We ran r2SCAN+rVV10 on CsAu in Fm-3m and found that its density is 6.04 g/cm³, its energy above competing phases is 106 meV/atom and its cohesive energy is 2.51 eV/atom. When CsAu (CsCl type, Pm-3m) is measured, the density is 7.065 g/cm³.
When YAuO2 in R-3m is calculated with TASK, the computed band gap is 4.04 eV.
We ran DFT-r2SCAN on Sc3ZrON3 in P4mm and found that its net magnetic moment is 0.00 μB per atom.
When SbSiTe3 in R-3 (temperature: 300) is calculated with Boltzmann equation in r2SCAN+rVV10 (remark: relaxed again to a c axis 7% shorter than its try's), the mean lattice thermal conductivity at 300 K by the Boltzmann equation in r2SCAN is 2.05 W/(m K), the lattice thermal conductivity in its worst direction at 300 K by the Boltzmann equation in r2SCAN is 0.76 W/(m K), the ratio of the best direction's lattice thermal conductivity to the worst's at 300 K by the Boltzmann equation in r2SCAN is 3.58, the mean width of the phonons, as a share of their frequency, at 300 K by the Boltzmann equation in r2SCAN is 1.59 % and the share of the lattice thermal conductivity that is tunnelling between modes at 300 K by the Boltzmann equation in r2SCAN is 5.02 %. In the lab, it shows a thermal conductivity of 1 W/(m K) (polycrystal, 310 K, less the electrons' part).
When PbAs2Po4 in C2/m is calculated with r2SCAN+rVV10, the bulk modulus is 29 GPa.
When Y2ZnGe3 in P6/mmm is calculated with DFT-r2SCAN, the formation energy is -0.63 eV per atom.
When CsAlTe2 in C2/c is calculated with DFT-r2SCAN, the volume is 40.3 Å³ per atom.
When BiAsO3 in P-1 is calculated with DFT-r2SCAN, the electronic permittivity is 5.09.
We ran r2SCAN+D4 on alpha-GeS(100) and found that its surface energy is 0.22 J/m².
We ran r2SCAN+rVV10 on ScSiTe3 in R-3 and found that its scattering efficiency of the strongest Raman line above 50 cm⁻¹ is 6323.0 10⁻⁹ per cm and steradian, its scattering efficiency of all the Raman lines above 50 cm⁻¹, longitudinal ones aside is 17226.5 10⁻⁹ per cm and steradian, its share of the strongest Raman line in the spectrum's area is 37 % and its highest vibration at Γ, without the longitudinal shift is 514 cm⁻¹.
We ran r2SCAN+rVV10 on K3AgAl4O8 in P2_12_12_1 and found that its volume is 13.6 Å³ per atom.
We ran r2SCAN+rVV10 on CuAuAs2Te2 in Cc and found that its net magnetic moment is 0.00 μB per atom.
We ran DFT-r2SCAN on IrBe in Pm-3m and found that its volume is 10.8 Å³ per atom.
We ran DFT-HSE06 on CdZn2As2 in I4_1/acd and found that its computed least direct gap is 0.83 eV.
We ran DFT-r2SCAN on YTa2N4(001) in Cmcm and found that its surface energy is 1.87 J/m².
When NaZnAlS3 in Pmn21 is calculated with DFT-r2SCAN (remark: without LO-TO splitting), the highest zone-center phonon frequency is 494 cm⁻¹.
When Sr7Bi3O2 in I4/mmm is calculated with the bands' velocities (r2SCAN, with PBEsol's spin-orbit correction), the plasma energy in r2SCAN, with any correction for spin-orbit coupling is 1.87 eV.
We ran DFT-r2SCAN on MoSi2N4 in P6_3/mmc and found that its volume is 10.4 Å³ per atom.
When CaMgAg5 in I-4m2 is calculated with DFT-r2SCAN, the bulk modulus is 72 GPa.
When NbNOF6 in I213 is calculated with r2SCAN+rVV10, the shear modulus is 12 GPa and the Young's modulus is 31 GPa.
When Os2TaAl in Fm-3m (temperature: 300) is calculated with Boltzmann equation in r2SCAN, the mean width of the phonons, as a share of their frequency, at 300 K by the Boltzmann equation in r2SCAN is 0.27 % and the share of the lattice thermal conductivity that is tunnelling between modes at 300 K by the Boltzmann equation in r2SCAN is 0.29 %.
When Pb5Bi4SnGeTe13 in P1 is calculated with DFT-r2SCAN, the density is 7.22 g/cm³, the energy above competing phases is 40 meV/atom and the cohesive energy is 2.81 eV/atom.
When Sr2RuH6 in Fm-3m is calculated with DD-RSH-CAM with spin-orbit coupling, the computed excess of the least direct gap over the band gap by DD-RSH-CAM is 0.08 eV.
When Sc6Ti2O13 in Amm2 is calculated with DFT-r2SCAN, the mean frequency of the polar vibrations is 196 cm⁻¹.
We ran r2SCAN+rVV10 on Ba4Pt3Si16P4 in P-43n and found that its electron mass in the lightest direction is 0.91 mₑ, its electron mass in the heaviest direction is 0.91 mₑ, its electrons' distance to the next band at their edge is 0.30 eV, its electrons' least distance to the next band, among the states near their edge is 0.00 eV, its distance from the electrons' edge to the other spin's is 0.00 eV and its hole mass in the lightest direction is 0.91 mₑ.
When BaPtSi3 in I4mm is calculated with DFT-r2SCAN, the net magnetic moment is 0.00 μB per atom.
When KFe2P2 in I4/mmm is calculated with DFT-r2SCAN, the net magnetic moment is 0.00 μB per atom.
We ran DFT-r2SCAN on Li4Ni3Ti2O9(13-1) in C2/m and found that its surface energy is 1.11 J/m².
We ran r2SCAN+rVV10 on Ag2MgGeTe4(01-12) in R-3m and found that its work function is 5.28 eV.
When ZnGaGeN3 in Pna2_1 is calculated with DFT-r2SCAN, the lattice thermal conductivity along a at 300 K by the Boltzmann equation in r2SCAN is 60.44 W/(m K), the lattice thermal conductivity along b at 300 K by the Boltzmann equation in r2SCAN is 68.97 W/(m K), the lattice thermal conductivity along c at 300 K by the Boltzmann equation in r2SCAN is 78.03 W/(m K), the free path beyond which half of the heat is carried at 300 K by the Boltzmann equation in r2SCAN is 582.2 nm, the mean lattice thermal conductivity with one isotope of each element at 300 K by the Boltzmann equation in r2SCAN is 74.53 W/(m K) and the share of the heat-carrying phonons' scattering that is by four-phonon collisions at 300 K by the Boltzmann equation in r2SCAN is 3.4 %.
We ran Boltzmann equation in PET-OMat, on a structure that the potential relaxed and DFT didn't on Sr5Fe4SO14 in P1 (temperature: 300) and found that its share of the lattice thermal conductivity that is tunnelling between modes at 300 K by the Boltzmann equation in a learned potential is 59.71 %, its share of the heat-carrying phonons' scattering that is by four-phonon collisions at 300 K by the Boltzmann equation in a learned potential is 19.8 %, its free path beyond which half of the heat is carried at 300 K by the Boltzmann equation in a learned potential is 1.8 nm, its lattice thermal conductivity along a at 300 K by the Boltzmann equation in a learned potential is 0.97 W/(m K), its lattice thermal conductivity along b at 300 K by the Boltzmann equation in a learned potential is 1.04 W/(m K) and its lattice thermal conductivity along c at 300 K by the Boltzmann equation in a learned potential is 0.80 W/(m K).
When AgCu2AlGeS5 in Cc is calculated with DFT-r2SCAN, the net magnetic moment is 0.00 μB per atom.